Simulation summary

Formula  Space group  System  observed  Method  Calculated minimum direct band gap [eV]
tetragonal As3 Be4 Rb1  P4/mmm, #123  on the lattice of CsBe4As3  -  DFT-PBEsol  0.793
rhombohedral Ge3 Sn2 Te5  R-3m, #166  -  -  DFT-HSE06  0.230
moganite (silicon(IV) oxide)  C2/c, #15  +0.8% biaxial strain in the (010) plane  unstrained SiO2 (P42/mnm): optical gap = 8.75 eV (single crystal, 290 K, optical absorption threshold)  DFT-PBEsol  5.839
monoclinic S4 Sc1 Ta1  P2/m, #10  -  -  MGGAC  0.669
cyclododecasulfur (elemental sulfur)  -  -1.5% biaxial strain in the (001) plane  -  r2SCANh  3.159
trigonal B1 Ga3 N8 Y4  P3m1, #156  -  -  DFT-HSE06  1.512
cubic Li1 Rh1 Sb1 Sc1  F-43m, #216  -  -  r2SCAN+rVV10  1.350
monoclinic Nb1 O6 Pb2 Y1  C2/m, #12  -  -  DFT-PBEsol  2.108